First-principles data

Mg5SSe4 (Immm); r²SCAN; lattice constant a: 3.823 Å; lattice constant b: 5.414 Å; lattice constant c: 19.14 Å; density: 3.936 g/cm³; mean distance to the nearest neighbour: 2.680 Å; shortest distance from Se to its first shell of neighbours: 2.693 Å
VAu3 (P4/nmm); r²SCAN; lattice constant a: 3.116 Å; lattice constant c: 13.64 Å; density: 16.09 g/cm³; mean distance to the nearest neighbour: 2.743 Å
K2PtP2 (Cmcm); HSE06; lattice constant a: 6.362 Å; lattice constant b: 13.88 Å; lattice constant c: 6.107 Å; density: 4.129 g/cm³; mean distance to the nearest neighbour: 2.663 Å
Al2In2PAsSb2 (Fmm2), uniaxial [100] strain of +1%; HSE06; lattice constant a: 8.597 Å; lattice constant b: 8.622 Å; lattice constant c: 12.11 Å; density: 4.686 g/cm³; mean distance to the nearest neighbour: 2.542 Å; shortest distance from P to its first shell of neighbours: 2.443 Å
stannite-type Cu2ZnSiTe4; r²SCAN; lattice constant a: 5.978 Å; lattice constant c: 11.90 Å; density: 5.708 g/cm³; mean distance to the nearest neighbour: 2.570 Å; shortest distance from Zn to its first shell of neighbours: 2.672 Å; longest distance from Zn to its first shell of neighbours: 2.672 Å; vs lab value: a = 5.98, c = 11.78 Å (tetragonal), density 5.77 g/cm³ (stannite, 300 K, X-ray)
KAgCdS2 (P2/c); r²SCAN; lattice constant a: 7.142 Å; lattice constant b: 5.518 Å; lattice constant c: 6.937 Å; density: 4.056 g/cm³; mean distance to the nearest neighbour: 2.575 Å; β of the conventional cell: 104.4 °
HfTi4S10 (C2/m); r2SCAN+rVV10; lattice constant a: 21.32 Å; lattice constant b: 3.464 Å; lattice constant c: 8.324 Å; density: 3.834 g/cm³; mean distance to the nearest neighbour: 2.426 Å; β of the conventional cell: 103.3 °
PdIn (Pm-3m), -2% biaxial strain in the (111) plane; r²SCAN; lattice constant a: 3.246 Å; density: 10.76 g/cm³; mean distance to the nearest neighbour: 2.785 Å; shortest distance from Pd to its first shell of neighbours: 2.785 Å; longest distance from Pd to its first shell of neighbours: 2.886 Å; strain normal to the (111) plane: 2.019 %; vs lab value: unstrained PdIn (Pm-3m): a = 3.243 Å
RbMg4Sb3 (P4/mmm), external pressure of 2 GPa; HSE06; lattice constant a: 4.626 Å; lattice constant c: 10.89 Å; density: 3.905 g/cm³; mean distance to the nearest neighbour: 2.943 Å; shortest distance from Sb to its first shell of neighbours: 2.790 Å; longest distance from Sb to its first shell of neighbours: 2.935 Å
yttrium orthoniobate (P2/c), uniaxial [100] strain of -1.2%; HSE06; lattice constant a: 5.035 Å; lattice constant b: 5.456 Å; lattice constant c: 5.310 Å; density: 5.625 g/cm³; mean distance to the nearest neighbour: 1.955 Å; shortest distance from O to its first shell of neighbours: 1.843 Å; vs lab value: unstrained YNbO4 (C2/c): density 5.52 g/cm³
Rb2MnSnS4 (I-42m); HSE06; lattice constant a: 8.122 Å; lattice constant c: 6.693 Å; density: 3.557 g/cm³; mean distance to the nearest neighbour: 2.655 Å
MgHf4InC2 (P-6m2); r²SCAN; lattice constant a: 3.296 Å; lattice constant c: 15.23 Å; density: 10.16 g/cm³; mean distance to the nearest neighbour: 2.498 Å
In4NAs3 (P3m1); r²SCAN; lattice constant a: 4.127 Å; lattice constant c: 13.58 Å; density: 5.786 g/cm³; mean distance to the nearest neighbour: 2.460 Å; shortest distance from In to its first shell of neighbours: 2.164 Å; longest distance from In to its first shell of neighbours: 2.650 Å
Co3Al (Fm-3m); r²SCAN; lattice constant a: 5.656 Å; density: 7.479 g/cm³; mean distance to the nearest neighbour: 2.449 Å
InAl4P4Sb (R3m); r²SCAN; lattice constant a: 4.028 Å; lattice constant c: 49.43 Å; density: 3.359 g/cm³; mean distance to the nearest neighbour: 2.402 Å
CaMg2Te3 (C2/m); PBEsol; lattice constant a: 7.380 Å; lattice constant b: 4.265 Å; lattice constant c: 10.48 Å; density: 4.747 g/cm³; mean distance to the nearest neighbour: 2.985 Å; mean distance from Te to its 6 nearest neighbours: 3.020 Å